Computed values

- GaAl$_{3}$N$_{2}$P$_{2}$ (P3m1, no. 156): DFT (PBEsol) volume 15.3 Å³/atom
- Sc$_{2}$GaAlN$_{4}$ (P4/mmm, no. 123), at 4.5 GPa: DFT (PBEsol) volume 10.0 Å³/atom
- BaPdCuGa (R3m, no. 160), -3% biaxial strain in the (0001) plane: rev-vdW-DF2 volume 22.8 Å³/atom
- K$_{2}$RbBiF$_{6}$ (R3, no. 146), +2% biaxial strain in the (11-20) plane: r2SCAN meta-GGA volume 21.0 Å³/atom
- PbS$_{2}$ (I4/mcm, no. 140), +1.2% uniaxial strain along [100]: DFT-LDA volume 22.2 Å³/atom
- AuCuGa$_{2}$O$_{4}$ (P$\bar{6}$m2, no. 187): PET-MAD-S 1.6 (machine-learned potential) volume 11.5 Å³/atom
- Ta$_{2}$VCN$_{2}$ (Pm, no. 6): HSE06 hybrid DFT volume 10.7 Å³/atom
- Hf$_{3}$TaC$_{4}$ (Cmmm, no. 65): r2SCAN meta-GGA volume 12.1 Å³/atom
- NaAlS$_{2}$ (R3m, no. 160): r2SCAN meta-GGA volume 18.0 Å³/atom
- NaSbS3 (Cmc21): r2SCAN+D3(BJ) (remark: doubtful: it relaxed to a cell whose proportions differ from the given one's by over 8%) volume 23.7 Å³/atom
- SiO$_{2}$ (P6$_{3}$22, no. 182), +0.8% uniaxial strain along [0001]: SCAN+rVV10 volume 15.5 Å³/atom [expt.: unstrained SiO2 (P3221): volume 12.55 Å³/atom (diffraction)]
- Ga$_{4}$PAs$_{2}$Sb (R3m, no. 160): PET-OMat-S (machine-learned potential) volume 24.6 Å³/atom
- TiTe$_{3}$ (P2$_{1}$/m, no. 11): HSE06+D3(BJ) volume 24.7 Å³/atom
- ZrTeS$_{4}$ (P2/m, no. 10): rVV10 volume 24.3 Å³/atom
- B1 ScP: DFT-LDA volume 17.6 Å³/atom [expt.: volume 18.74 Å³/atom (diffraction)]
- Mg$_{3}$BN$_{3}$ (P4/mmm, no. 123), -1.5% biaxial strain in the (001) plane: TPSS volume 10.6 Å³/atom [expt.: unstrained Mg3BN3 (P63/mmc): volume 12.46 Å³/atom (diffraction)]
- Cr$_{2}$N (P6$_{3}$/mmc, no. 194): DFT (PBEsol) volume 9.1 Å³/atom [expt.: Cr2N (P-31m): volume 9.97 Å³/atom (diffraction)]
- CaH$_{4}$O$_{2}$Br$_{2}$ (C2/m, no. 12): SevenNet-0 (machine-learned potential) volume 19.5 Å³/atom
- MgCuPdZn (F$\bar{4}$3m, no. 216): MACE-MPA-0 (machine-learned potential) volume 14.8 Å³/atom
- MgCd$_{3}$Hg$_{2}$Te$_{6}$ (P3m1, no. 156): r2SCAN+D3(BJ)-ATM+SOC volume 34.5 Å³/atom
- AgSeO3 (P21/m), +4.5% isotropic strain within the (001) plane: r2SCAN+D4 volume 13.0 Å³/atom
- LiIn$_{2}$SbTe$_{2}$ (I$\bar{4}$m2, no. 119), -1.5% biaxial strain in the (110) plane: PBEsol+D3(BJ) volume 31.0 Å³/atom
- KNa$_{2}$TlBrCl$_{3}$ (Pm, no. 6), +1.5% biaxial strain in the (001) plane: CAM-B3LYP volume 29.2 Å³/atom
- Be$_{2}$CuInTe$_{4}$ (I$\bar{4}$2m, no. 121): r2SCAN meta-GGA volume 26.4 Å³/atom